Simulation summary

When a niobium substitutional on tantalum in tantalum pentoxide (Ta2O5) [Cmmm] (1 in 8) is calculated with DFT (PBE), the lattice constant a is 3.873 Å, the lattice constant b is 13.14 Å, the lattice constant c is 3.890 Å, the mean distance from the doped site to its 6 nearest neighbours is 2.010 Å and the change in volume per atom is -0.162 %. When PtPBr [P3m1] is calculated with r2SCAN+D3(BJ), the density of states within about 0.4 eV of the Fermi level is 0.086 states/eV per atom. When a (110)-oriented zinc-blende ZnS surface [F-43m] (7.6 Å film) is calculated with DFT (PBE), the ionization energy is 6.06 eV. Experimentally, the (110) surface of ZnS (F-43m) has an ionisation energy of 7.5 eV ((110) face, photoemission). When a neutral platinum vacancy in Pt2Si3 [P63/mmc] (30-atom cell, Pt-rich) is calculated with DFT (r2SCAN), the formation energy is 2.54 eV. We ran DFT (r2SCAN) on Co3RuSi8 [Pm-3m] (remark: doubtful: it includes the strain energy of another functional's geometry) and found that its energy of mixing from CoSi2 and RuSi2 in the Fm-3m structure is 6.333 meV/atom. We ran DFT (r2SCAN) on the (001) surface of Ta3Ge4Si2 [C2] (20.0 Å film) and found that its work function is 4.33 eV. We ran DFT (PBE) on Ta2CrWN4 [Pm] and found that its net magnetic moment is 0.20 μB/atom. When a two-dimensional (2D) nanosheet of In6TeSSe4 [Cm] (2 layers) is calculated with HSE06@PBE, the calculated band gap is 1.60 eV. When an iodine substitutional on sulfur in a sheet of tantalum disulfide (TaS2) (1 in 24) is calculated with PET-OMat-S (machine-learned potential), the substitution energy is 0.47 eV. We ran DFT (PBEsol) on YSc5N6 [P-3m1] and found that its formation energy is -2.02 eV/atom. We ran optB86b-vdW on diamond-cubic Ge [Fd-3m] and found that its volume is 23.9 Å³/atom. In experiments on it, the volume is 22.64 Å³/atom (298 K, diffraction). When SnGe2N4 [P21/m] is calculated with PBE0@PBE, the calculated smallest direct gap is 2.901 eV. When a (10-10)-oriented ZnAl2 surface [P-3m1] (12.1 Å film) is calculated with DFT (PBEsol), the surface energy is 1.00 J/m2. When hexagonal close-packed aluminum is calculated with DFT (PBEsol), the volume is 16.4 Å³/atom. In the lab, Al (Fm-3m) shows a volume of 16.41 Å³/atom (diffraction). We ran DFT (PBEsol) on the (100) surface of PtNiGe2 [Pmn21] (5.4 Å film) and found that its mean distance to the nearest neighbour is 2.375 Å, its distance between the film's outermost nuclei is 3.632 Å and its shortest distance between two atoms is 2.299 Å. When a two-dimensional (2D) nanosheet of GST124 (GeSb2Te4) is calculated with hybrid DFT (HSE06) (remark: doubtful), the electron affinity is 4.19 eV. When Sr2TiRuO6 [P4/mmm] is calculated with SCAN, the density of states within about 0.4 eV of the Fermi level is 0.373 states/eV per atom. We ran PBE+D3(BJ) on a sheet of WAsBr [Pm] (1 layer) and found that its formation energy is 0.16 eV/atom. We ran PBE+D3(BJ) on a two-dimensional (2D) nanosheet of ordered Sb2Se1.5Te1.5 [C2/m] (1 layer) (remark: doubtful) and found that its hole mass (harmonic mean over directions) is 1.044 m_e. When a neutral tin vacancy (next to 4 Sn) in ordered Ge0.125Sn0.875 [P-43m] (32-atom cell, Sn-rich) is calculated with PET-OMat-S (machine-learned potential), the formation energy is 1.38 eV. We ran DFT (LDA) on a slab cut parallel to the (11-20) plane of tantalum nitride (TaN) (about 7 Å thick) and found that its density of states within about 0.2 eV of the Fermi level is 0.531 states/eV per atom. When a (001)-oriented B27 iron monoboride surface (8.0 Å film) is calculated with DFT (LDA), the density of states within about 0.2 eV of the Fermi level is 0.645 states/eV per atom, the spin polarisation near the Fermi level is -34.35 % and the largest spin moment on one atom is 2.210 μB. When Na2Te [Fm-3m] is calculated with PBE0@PBE, the calculated smallest direct gap is 3.698 eV. When a (10-10)-oriented wurtzite zinc selenide surface (6.9 Å film) is calculated with DFT (PBEsol), the mean distance to the nearest neighbour is 2.369 Å, the distance between the film's outermost nuclei is 5.037 Å and the shortest distance between two atoms is 2.329 Å. When a (11-20)-oriented Nb2CN surface [R-3m] (4.7 Å film) is calculated with DFT (PBEsol), the density of states within about 0.2 eV of the Fermi level is 0.566 states/eV per atom. When a lithium substitutional on magnesium in Mg2Sc [P63/mmc] (1 in 16) is calculated with DFT (r2SCAN), the lattice constant a is 3.230 Å, the lattice constant c is 15.66 Å, the mean distance from the doped site to its 12 nearest neighbours is 3.222 Å and the change in volume per atom is -0.389 %. We ran DFT (PBEsol) on a (100)-oriented orthorhombic perovskite strontium zirconate surface [Pnma] (11.6 Å film) and found that its ionization energy is 5.92 eV. When a (010)-oriented Pb3HgSeTe3 surface [Amm2] (12.1 Å film) is calculated with DFT (PBEsol), the mean distance to the nearest neighbour is 2.846 Å, the distance between the film's outermost nuclei is 12.20 Å and the shortest distance between two atoms is 2.733 Å. When a sheet of WMoO4 [Cm] (1 layer) is calculated with DFT (PBE), the mean electron effective mass is 0.42 m_e. We ran DFT (PBE) on a selenium substitutional on sulfur in alabandite (manganese sulfide) (1 in 16) (remark: not the ground state) and found that its density of states within about 0.4 eV of the Fermi level is 0.539 states/eV per atom, its spin polarisation near the Fermi level is -5.85 %, its net spin moment of the cell is 72.34 μB and its largest spin moment on one atom is 4.045 μB. When a slab cut parallel to the (001) plane of calcium monosilicide (CaSi) (about 10 Å thick) is calculated with DFT (PBE) (remark: doubtful), the density of states within about 0.2 eV of the Fermi level is 0.241 states/eV per atom. We ran PET-OMAD-S+D3(BJ) (machine-learned potential) on a two-dimensional (2D) nanosheet of ordered Mg0.5Zn0.5Br2 [C2/m] (1 layer) and found that its cleavage energy is 0.32 J/m2.